rev-vdW-DF2 gives VGeSi (I4mm) (on the lattice of WGeSi) an average DOS within approximately ±0.2 eV of the Fermi level of 0.471 states/eV per atom and a ⟨vF⟩ of 4.610 10⁵ m/s. PET-OMAD-S (machine-learned potential) predicts that ScNi (R3̄m, rhombohedral) has a longitudinal sound velocity vl (polycrystalline) of 5.528 km s⁻¹, an isotropic aggregate VS of 2.872 km s⁻¹ and a Debye characteristic temperature from elastic data of 386.3 K. MS-B86bl gives Mo₄PdSi₅ (P4/mmm, tetragonal) (remark: doubtful: it includes the strain energy of another functional's geometry) an E_form of -0.15 eV atom⁻¹. MACE-MPA-0 (machine-learned potential) predicts that CrB-type tantalum monoboride (-0.8% biaxial strain in the (001) plane) has a lowest zone-center optical phonon frequency (negative if imaginary) of 165.4 cm⁻¹. PBEsol predicts that AuPt₃ (Pmmm, orthorhombic) (on the lattice of RhPt3) has an average DOS within approximately ±0.2 eV of the Fermi level of 1.282 states/eV per atom, a ⟨vF⟩ of 3.509 10⁵ m/s, a free-carrier plasma energy averaged over all directions of 6.792 eV and a ρ0λ averaged over transport directions of 5.502 10⁻¹⁶ Ω m². LDA predicts that Pb₂SSe (I4₁/amd, tetragonal) has an average volume per atom of 26.7 A^3/atom. r2SCAN predicts that Cs₂HgClBr₃ (Immm, orthorhombic) (+1% biaxial strain in the (100) plane) (remark: without LO-TO splitting) has a highest Γ-point phonon frequency of 184 cm⁻¹. optB88-vdW gives Cu₂In₂TeS₃ (C2, monoclinic) (remark: doubtful: it includes the strain energy of another functional's geometry) a CuInS₂–CuInTe₂ mixing energy (I4̄2d endmembers as reference) of 24.16 meV/atom. r2SCAN predicts that LaZrCo₂Si₂ (P3̄m1, trigonal) (-3% biaxial strain in the (0001) plane, other dimensions held) has an average DOS within approximately ±0.2 eV of the Fermi level of 0.789 states/eV per atom, a strain energy of 30.80 meV/atom and an average in-plane stress (σxx + σyy)/2 (tensile > 0) of -9.739 GPa. HSE06+D3(BJ) predicts that As₄O₂SeS₃ (P1, triclinic) has a directionally averaged hole effective mass (harmonic mean) of 0.472 m_e, a Voigt–Reuss–Hill shear modulus of 15.15 GPa, a VRH Young's modulus of 36.70 GPa, a highest Γ-point phonon frequency of the simulation cell of 760.9 cm⁻¹ and a Hill-averaged Poisson ratio of 0.211. PET-MAD-S 1.6 (machine-learned potential) gives TaWRu4Ag2 (C2/m) a Voigt–Reuss–Hill shear modulus of 101.7 GPa, a VRH Young's modulus of 267.1 GPa, a Hill-averaged Poisson ratio of 0.313, a longitudinal sound velocity vl (polycrystalline) of 5.223 km s⁻¹, an isotropic aggregate VS of 2.723 km s⁻¹ and a Debye characteristic temperature from elastic data of 368.6 K. r2SCAN predicts that K₂PdSe₂ (Cmc2₁, orthorhombic) (remark: doubtful) has a directionally averaged hole effective mass (harmonic mean) of 1.608 m_e. OFR2 predicts that Hf₄Ta₂Nb₂Si₃Ge (C2, monoclinic) (remark: doubtful: it includes the strain energy of another functional's geometry) has an E_form of -0.66 eV atom⁻¹. PBEsol predicts that Ta₂W₄Ru (R3̄m, rhombohedral) has a resistivity ρ at 300 K of 17.6 μΩ·cm. PET-OMat-S (machine-learned potential) predicts that rhombohedral tetraaluminium tricarbide (R3̄m, rhombohedral) (-0.5% uniaxial strain along [1-100]) has a direction-averaged lattice contribution to the thermal conductivity at 300 K of 22.41 W/m-K, a κL perpendicular to c at 300 K of 24.01 W/m-K, a lattice thermal conductivity κL along c at 300 K of 19.22 W/m-K and a κl,avg (300 K, no isotope scattering) of 22.46 W/m-K. PBE0 gives Zn₂MgO₃ (P3̄m1, trigonal) a calculated energy gap of 4.38 eV. As measured, Zn2MgO3 (alloy, P63mc) has a band gap of 3.99 eV (film, optical transmission).